First-principles data

- eta-Mn3N2 [I4/mmm, #139]: r2SCAN meta-GGA a-axis thermal pressure coefficient at room temperature 4.5 MPa/K, thermal pressure coefficient along the b axis at room temperature 4.5 MPa/K, c-axis thermal pressure coefficient at room temperature 2.5 MPa/K
- dibasic lead sulfate (Pb3O2(SO4)) [P21/m, #11]: HSE06 hybrid DFT clamped-ion dielectric permittivity ε(∞) 4.17, real part of the refractive index 2.04, birefringence Δn 0.138, sub-bandgap reflectance 0.117, electronic polarizability αe 19.7 Å³ per formula unit
- BaMo2O5(SeO3)2 [Cmc21]: r2SCAN meta-GGA square root of the per-axis mean-square displacement (MSD) of Ba at 298 K 0.109 Å, square root of the per-axis mean-square displacement (MSD) of Mo at 298 K 0.093 Å, square root of the per-axis mean-square displacement (MSD) of Se at 298 K 0.096 Å, square root of the per-axis mean-square displacement (MSD) of O at 298 K 0.132 Å
- orthorhombic Cs3TaSe4 [Pnma, #62]: r2SCAN+rVV10 vibrational contribution to the free energy at 50 K 17 meV/atom, vibrational contribution to the free energy at 100 K 7 meV/atom, vibrational contribution to the free energy at 200 K -28 meV/atom, vibrational contribution to the free energy at 298 K -74 meV/atom, vibrational contribution to the free energy at 600 K -259 meV/atom, vibrational contribution to the free energy at 1000 K -564 meV/atom
- RhF3 [R-3c]: r2SCAN meta-GGA square root of the per-axis mean-square displacement (MSD) of Rh at 0 K 0.031 Å, square root of the per-axis mean-square displacement (MSD) of F at 0 K 0.057 Å
- orthorhombic Sr2YMnS5 [Cmc21, #36]: r2SCAN meta-GGA average on-site force constant of Sr 66 N/m, average on-site force constant of Y 134 N/m, average on-site force constant of Mn 163 N/m, average on-site force constant of S 92 N/m
- BaAu2P4 [Fddd]: r2SCAN meta-GGA maximum polar-mode LO frequency ωLO 430 cm-1
- Y2SiO5 [Pnma]: r2SCAN meta-GGA constant-volume specific heat capacity at 298 K 0.506 J g⁻¹ K⁻¹
- tetragonal RuIrO4 [I41md, #109]: r2SCAN meta-GGA vibrational contribution to the free energy at 50 K 81 meV/atom, vibrational contribution to the free energy at 100 K 80 meV/atom, vibrational contribution to the free energy at 200 K 74 meV/atom, vibrational contribution to the free energy at 298 K 62 meV/atom, vibrational contribution to the free energy at 600 K -8 meV/atom, vibrational contribution to the free energy at 1000 K -154 meV/atom
- Nb2Se9 [P-1]: r2SCAN+rVV10 square root of the per-axis mean-square displacement (MSD) of Nb at 298 K 0.107 Å, square root of the per-axis mean-square displacement (MSD) of Se at 298 K 0.134 Å
- monoclinic SrTeO3 [P21/c, #14]: r2SCAN meta-GGA largest phonon frequency in the Brillouin zone 795 cm-1, maximum ωLO(Γ) 795 cm-1, phonon band center 296 cm-1, Debye characteristic temperature from the first moment of the phonon spectrum 567 K, maximum phonon gap 263 cm-1, zero-point energy (ZPE) 55.0 meV/atom
- tetrarooseveltite (BiAsO4), conduction-band electrons: HSE06+SOC maximum power factor divided by relaxation time at room temperature 14 ×10¹⁰ W/(m K² s), maximum power factor divided by relaxation time at 600 K 33 ×10¹⁰ W/(m K² s), maximum power factor divided by relaxation time at 900 K 46 ×10¹⁰ W/(m K² s)
- orthorhombic TiNi2Cu [Pmmn, #59]: r2SCAN meta-GGA square root of the per-axis mean-square displacement (MSD) of Ti at 0 K 0.042 Å, square root of the per-axis mean-square displacement (MSD) of Ni at 0 K 0.041 Å, square root of the per-axis mean-square displacement (MSD) of Cu at 0 K 0.040 Å
- La4Bi2O9 [P1], holes: r2SCAN+SOC thermoelectric power (TEP) at 600 K with doping of 1e+18 per cubic centimetre 732 μV K⁻¹, thermoelectric power (TEP) at 600 K with doping of 1e+19 per cubic centimetre 533 μV K⁻¹, thermoelectric power (TEP) at 600 K with doping of 1e+20 per cubic centimetre 335 μV K⁻¹, thermoelectric power (TEP) at 600 K with doping of 1e+21 per cubic centimetre 136 μV K⁻¹
- L12 Ni3Sn [Pm-3m], at 600 K: r2SCAN meta-GGA cubic anharmonicity of the forces at classical thermal amplitudes as a percentage of the harmonic term 23, percentage contribution of four-phonon processes to the scattering of heat-carrying phonons 20, wave-like tunneling share of κL in percent 5
- tetragonal BaLa2PtO5 [P4/mbm, #127], Pt 4f core-level photoemission, reference: platinum, in space group 225: r2SCAN meta-GGA core-level-to-VBM binding energy difference 72.39 eV, core-level shift 1.32 eV, core-level shift in the initial-state approximation -0.53 eV, final-state relaxation component of ΔBE 1.85 eV
- Ca2GaNbO6 [P21/c], at 300 K: r2SCAN meta-GGA cubic anharmonicity of the forces at classical thermal amplitudes as a percentage of the harmonic term 14, percentage contribution of four-phonon processes to the scattering of heat-carrying phonons 7, wave-like tunneling share of κL in percent 12
- W7MoSe16 [P-6m2]: r2SCAN+rVV10 dω/dP of the highest-frequency phonon 2.1 cm-1/GPa, mode gamma of the highest-energy phonon 0.25, minimum mode Grüneisen parameter for frequencies at or above 50 cm-1 0.1, K 39 GPa
- monoclinic KNdGeS4 [P21, #4], 300 K: r2SCAN+rVV10 cubic anharmonicity of the forces at classical thermal amplitudes as a percentage of the harmonic term 19, percentage contribution of four-phonon processes to the scattering of heat-carrying phonons 11, wave-like tunneling share of κL in percent 13
- NbCl4 [C2/m]: r2SCAN+rVV10 atomic volume 24 Å^3/atom [experimental value: volume 24.57 Å³/atom (diffraction)]
- kappa-Ga2O3 [Pna21, #33]: r2SCAN meta-GGA (remark: signs depend on the cell's orientation) piezoelectric strain coefficient d15 15.3 pC/N, piezoelectric strain coefficient d24 2.9 pC/N, piezoelectric strain coefficient d31 0.2 pC/N, piezoelectric strain coefficient d32 -3.6 pC/N, piezoelectric strain coefficient d33 4.6 pC/N
- β-AgVO3 [Cm, #8]: r2SCAN+SOC (remark: The holes are so heavy that they may hop rather than move in bands, which the calculation assumes) electrical conductivity per relaxation time σ/τ of the undoped material in its most conductive direction at 900 K 0.00046 ×10¹⁸ per Ω m s, undoped σ/τ along the second-best conducting axis at 900 K 0.00027 ×10¹⁸ per Ω m s, undoped conductivity-to-relaxation-time ratio in the third most conductive principal direction at 900 K 9.9e-05 ×10¹⁸ per Ω m s
- trigonal Ca2Bi2Se5 [P-3m1, #164], holes: r2SCAN+SOC (remark: The undoped crystal's own electrons and holes change the coefficient by 10 μV/K or more up to 10¹⁸ per cm³ at 600 K and up to 10¹⁹ at 900 K, and the second set's often at heavier doping and lower temperature too. Those values, of which some even have their sign reversed, hang on the gap, and on giving electrons and holes the same relaxation time. r2SCAN usually makes a gap too narrow. HSE06 gives these bands a gap of 0.72 eV) thermoelectric power (TEP) at 600 K with doping of 1e+18 per cubic centimetre 457 μV K⁻¹, thermoelectric power (TEP) at 600 K with doping of 1e+19 per cubic centimetre 310 μV K⁻¹, thermoelectric power (TEP) at 600 K with doping of 1e+20 per cubic centimetre 130 μV K⁻¹, thermoelectric power (TEP) at 600 K with doping of 1e+21 per cubic centimetre 51 μV K⁻¹
- orthorhombic Ag2HgSiS4 [Pmn21, #31], conduction-band electrons: r2SCAN+SOC peak τ-scaled power factor σS²/τ at 900 K under the constraint abs(S) ≥ 100 μV K⁻¹ 8.9 ×10¹⁰ W/(m K² s)
- MgCdTe2 [P-4m2], at 300 K: r2SCAN+rVV10 κL ∥ a (within one 100 nm grain) 2.9 W m-1 K-1, b-axis lattice thermal conductivity of a single 100 nm grain 2.9 W m-1 K-1, c-axis lattice thermal conductivity of a single 100 nm grain 2.3 W m-1 K-1
- Ag2ZnSiS4 [Pmn21], electrons: r2SCAN+SOC thermoelectric power (TEP) at 600 K with doping of 1e+18 per cubic centimetre -398 μV K⁻¹, thermoelectric power (TEP) at 600 K with doping of 1e+19 per cubic centimetre -209 μV K⁻¹, thermoelectric power (TEP) at 600 K with doping of 1e+20 per cubic centimetre -70 μV K⁻¹
- tetragonal AgCd2InS4 [I-42m, #121]: r2SCAN+rVV10 first-neighbor distance r(In–S) 2.47 Å, first-neighbor distance r(Cd–S) 2.53 Å, first-neighbor distance r(Ag–S) 2.55 Å
- tetragonal MgInAlTe4 [I-4, #82]: r2SCAN+rVV10 computed SOC-corrected minimum direct gap 1.74 eV
- tetragonal ZnIn2Te4 [P-42m, #111], holes: r2SCAN+SOC (remark: The undoped crystal's own electrons and holes change the coefficient by 10 μV/K or more up to 10¹⁸ per cm³ at 900 K, and the second set's often at heavier doping and lower temperature too. Those values hang on the gap, and on giving electrons and holes the same relaxation time. r2SCAN usually makes a gap too narrow. HSE06 gives these bands a gap of 1.23 eV) thermoelectric power (TEP) at 600 K with doping of 1e+18 per cubic centimetre 546 μV K⁻¹, thermoelectric power (TEP) at 600 K with doping of 1e+19 per cubic centimetre 355 μV K⁻¹, thermoelectric power (TEP) at 600 K with doping of 1e+20 per cubic centimetre 197 μV K⁻¹, thermoelectric power (TEP) at 600 K with doping of 1e+21 per cubic centimetre 83 μV K⁻¹
- C10H26O6P2Sn [P-1], electrons: r2SCAN+SOC thermoelectric power (TEP) at 600 K with doping of 1e+18 per cubic centimetre -721 μV K⁻¹, thermoelectric power (TEP) at 600 K with doping of 1e+19 per cubic centimetre -523 μV K⁻¹, thermoelectric power (TEP) at 600 K with doping of 1e+20 per cubic centimetre -324 μV K⁻¹, thermoelectric power (TEP) at 600 K with doping of 1e+21 per cubic centimetre -122 μV K⁻¹
- hexagonal MgAu2Ga [P63/mmc, #194]: r2SCAN meta-GGA TCR at room temperature 0.35 % per K, electrical resistivity at 77 K 1.7 uOhm cm, 300 K resistivity of a 8 nm line along the most conductive of the three axes 17 uOhm cm, electronic mean free path λ at room temperature weighted by contribution to the current 17 nm, Drude lifetime τD at room temperature 13 fs, Wiedemann–Franz estimate of κe at room temperature 85 W m-1 K-1
- tetragonal LaMn2Ge2 [I4/mmm, #139]: r2SCAN meta-GGA αa (300 K) 10.1 ppm/K, αb (300 K) 10.1 ppm/K, linear thermal expansion coefficient along the c axis at room temperature 18.4 ppm/K